Simulation summary

GGA-PBEsol run on GaP, (110) surface plane, slab thickness = 9.6 Å finished: calculated band gap Eg = 0.85 eV; vs measured: GaP (F-43m): band gap = 2.25 eV (p-type)
RPBE run on Al4Ni3 [C2/m], (001) surface plane, slab thickness = 13.5 Å finished: calculated band gap Eg = 0.00 eV
r2SCAN+SOC run on Pt3Se2Te4 [Cm] finished: calculated band gap Eg = 0.00 eV
PBE+D3(BJ) run on BiSbTe3 [Cm], sheet, 2 layers finished: calculated band gap Eg = 0.45 eV
B3LYP run on claudetite (As2O3) [P21/c] finished: calculated band gap Eg = 5.37 eV; vs measured: band gap = 4.0 eV (monoclinic)
HSE run on CdO [F-43m], (110) surface plane, slab thickness = 3.5 Å finished: calculated band gap Eg = 2.20 eV; vs measured: bulk CdO (Fm-3m): optical gap = 2.3 eV (direct)
GGA-PBE run on AlInPAs [Pm] finished: calculated band gap Eg = 0.95 eV
r²SCAN run on PbCdSeS [I-4m2] finished: calculated band gap Eg = 0.00 eV
HSE run on MgGeN2 [P3m1], (11-20) surface plane, slab thickness = 9.7 Å finished: calculated band gap Eg = 1.90 eV; vs measured: MgGeN2 (Pna21): band gap = 4.28 eV (film, optical transmittance)
LDA run on BiSeBr [Pnma] finished: calculated band gap Eg = 1.45 eV; vs measured: optical gap = 1.54 eV (light polarised E perpendicular to c)
HSE run on CuLiBr2 [P-4m2] finished: calculated band gap Eg = 3.52 eV
GGA-PBEsol run on LiC [Immm], (010) surface plane, slab thickness = 12.1 Å finished: calculated band gap Eg = 2.61 eV
LDA run on A15 AuNb3 finished: calculated band gap Eg = 0.00 eV; vs measured: band gap = 0 eV (a metal, no gap)
revPBE+D3(BJ) run on 4H-SiC finished: calculated band gap Eg = 2.23 eV; vs measured: band gap = 3.2 eV (4H, indirect)
PBE0@PBE run on SnSSe [P3m1] finished: calculated band gap Eg = 1.90 eV; vs measured: SnSSe (alloy, P-3m1): band gap = 1.59 eV (nanostructure, diffuse reflectance)
vdW-DF-cx run on epsilon-MoO3, sheet, layer count 1 finished: calculated band gap Eg = 1.48 eV; vs measured: bulk MoO3 (orthorhombic, Pnma): band gap = 3.03 eV (powder, UV-vis diffuse reflectance)
GGA-PBEsol run on AlIn2N3, (100) film, film thickness ~10 Å, plane indexed on the ordered lattice finished: calculated band gap Eg = 0.77 eV
GGA-PBEsol run on ferroelectric NbLiO3 [R3c], (11-20) surface plane, slab thickness = 5.1 Å finished: calculated band gap Eg = 3.59 eV; vs measured: bulk NbLiO3 (R3c): band gap = 3.88 eV (UV absorption edge)
HSE run on NbTa2N3 [R32] (remark: doubtful: the step to a band edge, which was taken from another method's bands, may not hold here) finished: calculated band gap Eg = 0.00 eV
MS2 run on Ag3LiCl4 [C2/m], (100) surface plane, slab thickness = 6.4 Å finished: calculated band gap Eg = 2.33 eV
rev-vdW-DF2 run on CrNbS2Se2 [P2/m], sheet, 2 layers finished: calculated band gap Eg = 0.00 eV
GGA-PBE run on PtPdTe2 [P-3m1], (11-20) surface plane, slab thickness = 10.5 Å finished: calculated band gap Eg = 0.00 eV
HSE06@PBE run on monoclinic NaOH [P21/m] finished: calculated band gap Eg = 4.84 eV
r²SCAN run on cubic Li2S, (110) surface plane, slab thickness = 10.1 Å finished: calculated band gap Eg = 3.97 eV